First-principles data

## BeC4O4 (space group I-4)
r2SCAN meta-GGA results
volume: 11 Å³ per atom

## Li5Hg3 (space group P63/mcm)
DFT (PBEsol) results
net moment: 0.0 μB per atom

## CsAuF3 (space group I4/mmm)
r2SCAN meta-GGA results
electronic permittivity by r2SCAN: 6.20

## Cl2Hf2N (space group P-3m1)
r²SCAN+rVV10 results
net moment: 0.0 μB per atom

## AlPt4SiZn (space group P4/mmm)
r2SCAN meta-GGA results
resistivity at 300 K of a square wire 8 nm wide in r2SCAN: 11.7 μΩ cm

## BaPt (space group P63/mmc)
DFT (PBEsol) results
volume: 29 Å³ per atom
measured: volume 30.01 Å³/atom (293 K, diffraction)

## ThIr3B2 (space group P6/mmm)
r²SCAN+rVV10, from the Fermi surface results
mean plasma frequency: 4.93 eV

## AsAu3Se3 (space group R3c)
HSE06 hybrid DFT results
calculated band gap: 1.6 eV

## AlCuMg (space group Imma)
r2SCAN meta-GGA results
energy of formation: -0.2 eV per atom

## defect stannite Ga2S4Zn
r2SCAN meta-GGA results
density: 3.80 g/cm³
energy above competing phases: 8 meV/atom
cohesive energy: 3.59 eV/atom
measured: Ga2S4Zn (defect chalcopyrite, I-4): density 3.8 g/cm³ (structure assignment uncertain)

## BrIrSe (space group F-43m)
r²SCAN+rVV10 results
density-of-states mass of the electrons: 0.91 mₑ
electron mass in the lightest direction: 0.45 mₑ
electron mass in the heaviest direction: 0.448 mₑ
electrons' distance to the next band at their edge: 0.61 eV
density-of-states mass of the holes: 5.543 mₑ
hole mass in the lightest direction: 1.489 mₑ

## CuAs2 (space group Pa-3)
r2SCAN meta-GGA results
energy of formation: 0.1 eV per atom

## Ba2Cl7La (space group C2/c)
r²SCAN+rVV10 results
largest Brillouin figure n⁷p²/ρv: 213.1 10⁻⁹ m² s/kg
change of the mean refractive index with pressure: 14.09 10⁻³ per GPa
largest stress-optic coefficient: 8.78 per TPa
largest acousto-optic figure of merit for longitudinal sound: 9.80 10⁻¹⁵ s³/kg

## O2S3Sb2Sr2 (space group C2/c)
r²SCAN+rVV10 results
net moment: 0.0 μB per atom

## CaLuSe2 (space group I41/amd)
r2SCAN meta-GGA results
width of the clear window above the lowest plasmon: 0.10 eV
width of the hyperbolic range of photon energy: 0.00 eV
chroma C*: 19
lightness L*: 37
redness a*: 19
yellowness b*: 2

## O4Rb3Ta (space group C2)
r2SCAN meta-GGA results
remark: without LO-TO splitting
top optical phonon: 834 cm⁻¹

## O8P2Sn3 (space group P21/c)
HSE06 hybrid DFT results
calculated band gap: 3.4 eV

## GeS2Se2Zn2 (space group Fmm2)
r2SCAN meta-GGA results
net moment: 0.0 μB per atom

## LiI3 (space group C2)
HSE06 hybrid DFT results
calculated band gap: 1.7 eV

## HfNTc (space group P4/nmm)
time-dependent LDA results
main peak of electron energy loss by TDDFT: 25.0 eV

## Cs2MgO6Se2 (space group R-3m)
r²SCAN+rVV10 results
density: 4.80 g/cm³
energy above competing phases: -20 meV/atom
cohesive energy: 4.10 eV/atom

## F6GaLiRb2 (space group P4/mmm)
HSE06 hybrid DFT results
calculated least direct gap: 7.47 eV

## SSeTa (space group P63mc), wavelength: 633, thickness: 200
DFT (PBEsol) results
chroma C*: 14
share of sunlight that a flat surface absorbs: 61 %
transmittance of daylight through a film 200 nm thick: 2 %
width of the hyperbolic range of photon energy: 0.05 eV
contrast of the reflectance between polarisations at 633 nm: 2 points

## GeHN (space group P-43m)
r²SCAN+D4 results
volume: 14 Å³ per atom